Formula; Space group; Case; Method; Remark; Result; observed
cubic BaFeO3; -; -; GGA-PBE; -; calculated band gap 0.00 eV; -
TlAuCl2; I4/mcm; -; r2SCAN+rVV10; -; volume 26.8 Å³ per atom; -
Na2EuScO4; Cm; -; the free ion's multiplets; -; free f ion's effective moment at 300 K 3.1 μB; -
TiMnRh2; P4/mmm; -; r²SCAN; -; formation energy -0.74 eV per atom; -
LuNi4Cd; F-43m; -; r²SCAN; -; "shear modulus 73 GPa; Young's modulus 189 GPa"; -
Cs3MnI5; I4/mcm; -; r2SCAN+rVV10; the magnetic order is undecided; magnetic moment 0.00 μB per atom; -
RbMn2Be2P3; P4mm; -; r2SCAN+rVV10; -; "largest atomic moment 3.55 μB; magnetisation 0.00 T; lead of parallel spins over the best other order -344 meV per magnetic atom"; -
LaBO3; R3m; -; HSE; -; calculated least direct gap 6.44 eV; -
Cs2ThBr6; Fm-3m; -; r2SCAN+rVV10; -; formation energy -2.09 eV per atom; -
Tl3CrCl5; P4bm; -; r2SCAN+U+rVV10; -; "largest atomic moment 3.37 μB; magnetisation 0.00 T; lead of parallel spins over the best other order -4 meV per magnetic atom"; -
CsAu2N; Fd-3m; -; HSE; -; calculated band gap 2.17 eV; -
MoF3; R-3c; bands: r2scan; r²SCAN; -; "width W of the frontier d bands 1.38 eV; strongest hopping in the frontier d bands 0.199 eV; spread of the frontier d orbitals' levels 0.08 eV"; -
PtSeS; Pc; -; r2SCAN+rVV10; -; magnetic moment 0.00 μB per atom; -
PdGa5; I4/mcm; -; r²SCAN; -; formation energy -0.22 eV per atom; -
Fe2Hf3Ta2O13; Cm; -; GGA-PBE; -; "energy above competing phases 77 meV/atom; cohesive energy 6.99 eV/atom"; -
Tl2HgO2F4; Ccce; -; GGA-PBE; -; magnetic moment 0.00 μB per atom; -
Sr2Ga2B2O5(BO3)2; P-1; -; r²SCAN; -; magnetic moment 0.00 μB per atom; -
Fe2NiIrAl; I4mm; -; r²SCAN; -; volume 12.4 Å³ per atom; -
LiGaCr4O8; F-43m; -; spin-polarised G0W0 from r2SCAN; -; margin from the conduction edge up to the lowest empty d level by G0W0 from r2SCAN 0.00 eV; -
Ca2Pb6Sn11O30; R-3; -; r2SCAN+rVV10; -; volume 15.8 Å³ per atom; -
AgTaCl7; P-1; -; r2SCAN+rVV10; -; "density 3.90 g/cm³; energy above competing phases 26 meV/atom; cohesive energy 3.56 eV/atom"; -
Cs2AuI7; I4/mmm; -; HSE; -; calculated least direct gap 1.24 eV; -
FeBrCl; Pmn2_1; -; r2SCAN+U+rVV10; -; volume 22.7 Å³ per atom; -
cubic sodium antimonide; -; -; diffusion Monte Carlo on cohesion (with LDA's fixed nodes, against r2SCAN+rVV10); -; correction by diffusion Monte Carlo to the cohesive energy -0.06 eV per atom; -
K3BSe3; R3m; -; HSE; -; volume 35.6 Å³ per atom; -
FrFeMo2O8; C2/m; -; r2SCAN+U; -; calculated band gap 2.90 eV; -
CsInCl3; Fm-3m; -; r2SCAN+rVV10; -; "density 3.63 g/cm³; energy above competing phases 30 meV/atom; cohesive energy 3.25 eV/atom"; -
Tl3AsS3; R3m; -; r2SCAN+rVV10; -; volume 26.4 Å³ per atom; volume = 26.41 Å³/atom (diffraction)
perovskite iron(II) titanate; -; -; r2SCANh; -; calculated band gap 0.98 eV; -
Rb2HfF6; P-3m1; -; HSE; -; calculated least direct gap 9.54 eV; -
TlOs2O4(PO4); I4/mmm; -; r²SCAN; -; calculated least direct gap 0.33 eV; -
thorium tritelluride (ThTe3); P2_1/m; -; r2SCAN+rVV10; -; volume 35.7 Å³ per atom; -